[DFT (r2SCAN)] ordered Mg₀.₅Cd₀.₅Sn₀.₅Ge₀.₅O₃ [R3, #146], -3% biaxial strain in the (0001) plane: lattice constant a = 5.090 Å, lattice constant c = 14.14 Å, density = 6.657 g/cm³, mean distance to the nearest neighbour = 1.942 Å, shortest distance from O to its first shell of neighbours = 1.867 Å, longest distance from O to its first shell of neighbours = 2.015 Å
[PBE+D3(BJ)] ZrHf₂SSe₅ [P3m1, #156], +0.5% biaxial strain in the (0001) plane: lattice constant a = 3.725 Å, lattice constant c = 18.00 Å, density = 6.721 g/cm³, mean distance to the nearest neighbour = 2.648 Å, shortest distance from Se to its first shell of neighbours = 2.668 Å, longest distance from Se to its first shell of neighbours = 2.700 Å
[DFT (r2SCAN)] SnSiO4 [Pmma]: lattice constant a = 5.534 Å, lattice constant b = 5.711 Å, lattice constant c = 8.390 Å, density = 2.640 g/cm³, mean distance to the nearest neighbour = 1.705 Å, shortest distance from O to its first shell of neighbours = 1.607 Å
[DFT-PBEsol] Al₃BP₂As₂ [Pmm2, #25]: lattice constant a = 3.729 Å, lattice constant b = 3.757 Å, lattice constant c = 10.97 Å, density = 3.278 g/cm³, mean distance to the nearest neighbour = 2.282 Å
[DFT (r2SCAN)] GaIn₂AsSb₂ [Imm2, #44], +2.4% biaxial strain in the (010) plane: lattice constant a = 4.527 Å, lattice constant b = 13.15 Å, lattice constant c = 6.407 Å, density = 5.378 g/cm³, mean distance to the nearest neighbour = 2.652 Å, shortest distance from In to its first shell of neighbours = 2.668 Å
[DFT-PBE] Ni₃Zr₂Hf [Amm2, #38], +2.4% uniaxial strain along [100]: lattice constant a = 12.51 Å, lattice constant b = 3.248 Å, lattice constant c = 9.860 Å, density = 8.907 g/cm³, mean distance to the nearest neighbour = 2.673 Å, shortest distance from Zr to its first shell of neighbours = 2.691 Å
[DFT-PBEsol] cubic perovskite HfPbO₃: lattice constant a = 4.125 Å, density = 10.26 g/cm³, mean distance to the nearest neighbour = 2.233 Å
[PBE+U] Mn₂IrLi₃O₆ [C2/m, #12]: lattice constant a = 5.380 Å, lattice constant b = 8.936 Å, lattice constant c = 5.274 Å, β of the conventional cell = 111.9 °
[DFT-PBE] SnBiInTe4, sheet: lattice constant a = 4.401 Å, mean distance to the nearest neighbour = 3.062 Å, height between the outermost atoms = 10.97 Å, shortest distance from In to its first shell of neighbours = 2.917 Å, longest distance from In to its first shell of neighbours = 3.225 Å
[DFT-PBE] AlGa3Sb4 [P-43m]: lattice constant a = 6.218 Å, density = 4.996 g/cm³, mean distance to the nearest neighbour = 2.692 Å, shortest distance from Sb to its first shell of neighbours = 2.692 Å, longest distance from Sb to its first shell of neighbours = 2.694 Å
[DFT-PBEsol] GeSe, nanosheet: lattice constant a = 3.940 Å, lattice constant b = 4.050 Å, mean distance to the nearest neighbour = 2.506 Å, height between the outermost atoms = 2.655 Å
[DFT-PBEsol] monoclinic ZrO2 [P21/c]: lattice constant a = 5.128 Å, lattice constant b = 5.212 Å, lattice constant c = 5.295 Å, density = 5.866 g/cm³, mean distance to the nearest neighbour = 2.082 Å, β of the conventional cell = 99.61 °; vs lab value: a = 5.145, b = 5.208 Å (monoclinic (baddeleyite), on the paper's own axes), density = 5.73 g/cm³ (baddeleyite, single crystal, approximate, natural mineral)